## Sr$_{15}$AgCu$_{8}$O$_{24}$ (C2, no. 5)
r2SCAN+U results
volume per atom: 14.4 Å^3/atom

## ZrMnSi$_{2}$ (Immm, no. 71)
r2SCAN meta-GGA results
volume per atom: 14.8 Å^3/atom
experiment: volume 14.72 Å³/atom (diffraction)

## BaAg$_{2}$Bi$_{2}$ (P4/nmm, no. 129)
r2SCAN meta-GGA results
volume per atom: 29.4 Å^3/atom

## PtHg7As16 (P-1)
r2SCAN+rVV10 results
volume per atom: 22.9 Å^3/atom

## Ca$_{11}$Al$_{14}$O$_{32}$ (C2, no. 5)
r2SCAN meta-GGA results
volume per atom: 15.1 Å^3/atom

## Hf$_{3}$GeN$_{2}$ (P6$_{3}$/mmc, no. 194)
r2SCAN meta-GGA results
volume per atom: 13.9 Å^3/atom

## Y$_{2}$SnSe (Cmcm, no. 63)
r2SCAN meta-GGA results
volume per atom: 25.9 Å^3/atom

## Zr3NbN4 (Pm-3m)
r2SCAN meta-GGA results
volume per atom: 11.7 Å^3/atom

## PbMg$_{18}$Hg$_{17}$S$_{36}$ (C2, no. 5)
r2SCAN meta-GGA results
volume per atom: 24.5 Å^3/atom

## LuGa3Al8P12 (P1)
B3LYP results
volume per atom: 21.8 Å^3/atom

## Nb18VGa11 (C2)
r2SCAN meta-GGA results
volume per atom: 16.8 Å^3/atom

## strontium magnesium tantalate (P-3m1, no. 164)
HSE06 hybrid DFT results
volume per atom: 12.8 Å^3/atom

## PrCoSb2 (P4/nmm)
r2SCAN meta-GGA results
volume per atom: 24.1 Å^3/atom

## Fe4Pt5Zn (P4/mmm)
r2SCAN meta-GGA results
volume per atom: 13.9 Å^3/atom

## ScIr2In (Fm-3m)
r2SCAN meta-GGA results
volume per atom: 16.5 Å^3/atom

## BaLa$_{7}$Ti$_{8}$Sb$_{8}$O$_{48}$ (C2, no. 5)
r2SCANh results
volume per atom: 13.7 Å^3/atom

## BaGeSi3O9 (Ama2)
r2SCAN meta-GGA results
volume per atom: 12.7 Å^3/atom

## copper magnesium tin sulfide (I-4, no. 82)
r2SCAN meta-GGA results
volume per atom: 20.6 Å^3/atom

## ordered W$_{0.9375}$Mo$_{0.0625}$B (C2, no. 5)
r2SCAN meta-GGA results
volume per atom: 10.3 Å^3/atom

## HfVAs (I4/mmm, no. 139)
r2SCAN meta-GGA results
volume per atom: 16.3 Å^3/atom

## LiTl$_{2}$CuSe$_{4}$ (I-4, no. 82)
HSE06 hybrid DFT results
volume per atom: 26.4 Å^3/atom

## BiSc$_{6}$O$_{12}$ (R-3, no. 148)
r2SCAN meta-GGA results
volume per atom: 11.8 Å^3/atom

## TaW8 (I4/mmm)
r2SCAN+rVV10 results
volume per atom: 16.0 Å^3/atom

## SrBe(AsO$_{4}$)F (Cc, no. 9)
r2SCAN+rVV10 results
volume per atom: 12.2 Å^3/atom